| Formula | Space group | Case | Functional | Result | experiment |
|---|---|---|---|---|---|
| C3Ge2Si | P3m1 | - | PBE | crystal density 4.985 g/cm^3; nearest-neighbor distance averaged over all atoms 1.938 Å; a-axis lattice constant 3.203 Å; unit cell dimension c 7.850 Å; C-site bond length averaged over the 4 nearest neighbours 1.962 Å | - |
| ordered Hf$_{0.8}$Ti$_{0.2}$B | Immm | - | r²SCAN | crystal density 9.976 g/cm^3; nearest-neighbor distance averaged over all atoms 2.362 Å; a-axis lattice constant 3.386 Å; length of lattice vector b 4.776 Å; unit cell dimension c 16.80 Å; B-site bond length averaged over the 6 nearest neighbours 2.386 Å | - |
| ReSnS$_{2}$Te$_{2}$ | P$\bar{6}$m2 | - | PBE+D3(BJ) | crystal density 7.574 g/cm^3; nearest-neighbor distance averaged over all atoms 2.838 Å; a-axis lattice constant 3.308 Å; unit cell dimension c 14.44 Å; Sn-site bond length averaged over the 6 nearest neighbours 3.276 Å | - |
| B2 AuZn | Pm-3m | - | PBEsol | crystal density 14.23 g/cm^3; nearest-neighbor distance averaged over all atoms 2.709 Å; a-axis lattice constant 3.129 Å; Au-site bond length averaged over the 8 nearest neighbours 2.709 Å | a = 3.152 Å (CsCl type (B2)) |
| B2 FeCo | Pm$\bar{3}$m | ε$_{biax}$ = -1% in the (001) plane | PBEsol | crystal density 8.764 g/cm^3; nearest-neighbor distance averaged over all atoms 2.418 Å; shortest Fe–X distance (X in the first shell) 2.418 Å; maximum distance from Fe to its first-shell neighbors 2.418 Å; strain component in the direction normal to (001) 1.191 % | unstrained FeCo (wairauite, Pm-3m): density = 8.2 g/cm³ |
| PdRu$_{3}$Li$_{3}$O$_{8}$ | R$\bar{3}$m | - | r²SCAN | crystal density 6.144 g/cm^3; nearest-neighbor distance averaged over all atoms 2.062 Å; a-axis lattice constant 6.014 Å; unit cell dimension c 14.46 Å; Ru-site bond length averaged over the 6 nearest neighbours 2.073 Å | - |
| Mg4Se3Te | Cm | - | PBEsol | crystal density 3.444 g/cm^3; nearest-neighbor distance averaged over all atoms 2.597 Å; a-axis lattice constant 15.74 Å; length of lattice vector b 4.308 Å; unit cell dimension c 7.445 Å; lattice parameter β (conventional cell) 118.1 degrees | - |
| zinc-blende ZnSe | - | - | PBEsol | crystal density 5.340 g/cm^3; nearest-neighbor distance averaged over all atoms 2.443 Å; a-axis lattice constant 5.642 Å; Se-site bond length averaged over the 4 nearest neighbours 2.443 Å | density = 5.262 g/cm³ (zincblende), a = 5.671 Å (cubic) |
| Y$_{2}$GaBP$_{4}$ | Pm | - | PBEsol | crystal density 4.056 g/cm^3; nearest-neighbor distance averaged over all atoms 2.270 Å; a-axis lattice constant 5.547 Å; length of lattice vector b 3.675 Å; unit cell dimension c 7.677 Å; lattice parameter β (conventional cell) 91.22 degrees | - |
| ZrCu | Cm | - | PBE | crystal density 7.294 g/cm^3; nearest-neighbor distance averaged over all atoms 2.659 Å; a-axis lattice constant 6.502 Å; length of lattice vector b 8.273 Å; lattice parameter β (conventional cell) 106.0 degrees; shortest interatomic distance involving Cu 2.556 Å | ZrCu (amorphous): density = 7.3 g/cm³ (metallic glass) |
| PbF2 | Fm-3m | - | PBEsol | crystal density 7.971 g/cm^3; nearest-neighbor distance averaged over all atoms 2.550 Å; a-axis lattice constant 5.890 Å; Pb-site bond length averaged over the 8 nearest neighbours 2.550 Å | density = 7.79 g/cm³ (fluorite, 300 K, X-ray density), a = 5.94 Å |
| Cr$_{2}$CuK$_{3}$O$_{8}$ | P$\bar{3}$m1 | - | PBE | crystal density 3.201 g/cm^3; nearest-neighbor distance averaged over all atoms 1.938 Å; a-axis lattice constant 5.739 Å; unit cell dimension c 7.507 Å; Cu-site bond length averaged over the 6 nearest neighbours 2.189 Å | - |
| TiSi | P6$_{3}$/mmc | - | PBEsol | crystal density 3.843 g/cm^3; nearest-neighbor distance averaged over all atoms 2.556 Å; a-axis lattice constant 3.408 Å; unit cell dimension c 6.526 Å; shortest interatomic distance involving Ti 2.556 Å | TiSi (Pnma): density = 4.32 g/cm³ (X-ray) |
| gamma′-Ni$_{3}$Ga | - | - | PBEsol | crystal density 9.286 g/cm^3; nearest-neighbor distance averaged over all atoms 2.495 Å; a-axis lattice constant 3.529 Å; Ga-site bond length averaged over the 12 nearest neighbours 2.495 Å | a = 3.582 Å (ordered Cu3Au type) |
| Ga$_{3}$P$_{2}$As | P3m1 | - | LDA | crystal density 4.690 g/cm^3; nearest-neighbor distance averaged over all atoms 2.349 Å; a-axis lattice constant 3.865 Å; unit cell dimension c 9.470 Å; Ga-site bond length averaged over the 4 nearest neighbours 2.367 Å | - |
| Fe2Pt3PdNi2 | Pmm2 | - | PBE | crystal density 13.95 g/cm^3; nearest-neighbor distance averaged over all atoms 2.629 Å; a-axis lattice constant 3.786 Å; length of lattice vector b 3.825 Å; unit cell dimension c 7.570 Å; Pt-site bond length averaged over the 12 nearest neighbours 2.700 Å | - |
| B1 TiC | - | - | r²SCAN | crystal density 4.888 g/cm^3; nearest-neighbor distance averaged over all atoms 2.167 Å; a-axis lattice constant 4.333 Å; Ti-site bond length averaged over the 6 nearest neighbours 2.167 Å | density = 4.94 g/cm³ (theoretical density), a = 4.32 Å |
| KBiHf2O6 | I-42m | - | PBEsol | crystal density 8.760 g/cm^3; nearest-neighbor distance averaged over all atoms 2.172 Å; a-axis lattice constant 5.660 Å; unit cell dimension c 8.295 Å; K-site bond length averaged over the 8 nearest neighbours 2.787 Å | - |
| InCr$_{3}$N | Pm$\bar{3}$m | - | PBEsol | crystal density 8.150 g/cm^3; nearest-neighbor distance averaged over all atoms 2.096 Å; a-axis lattice constant 3.872 Å; In-site bond length averaged over the 12 nearest neighbours 2.738 Å | - |
| TaW | P2$_{1}$/m | - | PBEsol | crystal density 18.32 g/cm^3; nearest-neighbor distance averaged over all atoms 2.754 Å; a-axis lattice constant 2.794 Å; length of lattice vector b 4.531 Å; unit cell dimension c 5.311 Å; lattice parameter β (conventional cell) 100.5 degrees | - |
| CaP$_4$Pd$_4$Ti | C2/m | - | r²SCAN | crystal density 6.646 g/cm^3; nearest-neighbor distance averaged over all atoms 2.346 Å; a-axis lattice constant 11.43 Å; length of lattice vector b 3.877 Å; unit cell dimension c 7.664 Å; lattice parameter β (conventional cell) 110.2 degrees | - |
| delta1-MoN | - | - | PBEsol | crystal density 9.239 g/cm^3; nearest-neighbor distance averaged over all atoms 2.165 Å; a-axis lattice constant 2.843 Å; unit cell dimension c 2.824 Å; Mo-site bond length averaged over the 6 nearest neighbours 2.165 Å | a = 2.87, c = 2.81 Å (Bh); MoN (hexagonal): density = 9.2 g/cm³ (298 K) |
| ZnCdB4H16 | Cmm2 | - | PBEsol | crystal density 2.127 g/cm^3; nearest-neighbor distance averaged over all atoms 1.295 Å; a-axis lattice constant 8.098 Å; length of lattice vector b 8.119 Å; unit cell dimension c 5.633 Å; Zn-site bond length averaged over the 12 nearest neighbours 2.176 Å | - |
| PbHf$_{3}$C$_{3}$Sn | P3m1 | pressurized to 6 GPa | PBEsol | crystal density 10.50 g/cm^3; nearest-neighbor distance averaged over all atoms 2.268 Å; Pb-site bond length averaged over the 7 nearest neighbours 3.205 Å | - |
| ordered Al$_{0.2}$Sc$_{0.8}$N | R$\bar{3}$m | - | PBE | crystal density 4.225 g/cm^3; nearest-neighbor distance averaged over all atoms 2.206 Å; a-axis lattice constant 3.138 Å; unit cell dimension c 38.27 Å; Al-site bond length averaged over the 6 nearest neighbours 2.137 Å | - |
| zinc-blende CdTe | - | - | PBE | crystal density 5.495 g/cm^3; nearest-neighbor distance averaged over all atoms 2.867 Å; a-axis lattice constant 6.620 Å; Te-site bond length averaged over the 4 nearest neighbours 2.867 Å | density = 5.86 g/cm³ (cubic), a = 6.482 Å (zinc blende) |
| Al4P3As | Cm | - | PBEsol | crystal density 2.723 g/cm^3; nearest-neighbor distance averaged over all atoms 2.376 Å; a-axis lattice constant 12.94 Å; length of lattice vector b 3.906 Å; unit cell dimension c 6.758 Å; lattice parameter β (conventional cell) 100.1 degrees | - |
| CaMg2Sb2 | P-3m1 | - | PBEsol | crystal density 3.960 g/cm^3; nearest-neighbor distance averaged over all atoms 2.920 Å; a-axis lattice constant 4.643 Å; unit cell dimension c 7.461 Å; Sb-site bond length averaged over the 7 nearest neighbours 3.019 Å | density = 3.95 g/cm³ (Al2CaSi2 type, direct density measurement), a = 4.66, c = 7.58 Å (CaAl2Si2 type, trigonal, literature diffraction) |
| RbCs$_{2}$Br$_{3}$ | I4/mmm | - | PBE | crystal density 3.393 g/cm^3; nearest-neighbor distance averaged over all atoms 3.581 Å; a-axis lattice constant 5.152 Å; unit cell dimension c 21.79 Å; Br-site bond length averaged over the 6 nearest neighbours 3.640 Å | - |
| InS | P6$_{3}$mc | - | r²SCAN | crystal density 4.410 g/cm^3; nearest-neighbor distance averaged over all atoms 2.639 Å; a-axis lattice constant 3.945 Å; unit cell dimension c 8.207 Å; shortest interatomic distance involving In 2.639 Å | InS (Pnnm): density = 5.18 g/cm³ |
| AlY$_{3}$N$_{4}$ | R$\bar{3}$m | - | PBEsol | crystal density 5.666 g/cm^3; nearest-neighbor distance averaged over all atoms 2.320 Å; a-axis lattice constant 3.325 Å; unit cell dimension c 32.11 Å; Y-site bond length averaged over the 6 nearest neighbours 2.385 Å | - |
| β-TeO$_{3}$ | - | - | PBE | crystal density 5.988 g/cm^3 | density = 5.08 g/cm³ (288 to 298 K) |